First-principles data

Compound, Symmetry, expt., Functional, Cell volume per atom [Å3/atom]
LaIrZn, P-6m2, -, LDA, 20.8
aluminium nitride (AlN), F-43m, AlN (P63mc): volume 10.43 Å³/atom (diffraction), PET-OMat-S (machine-learned potential), 10.7
HMgRaSb, P3m1, -, HSE, 27.1
TaMnFeSn, F-43m, -, HSE, 14.0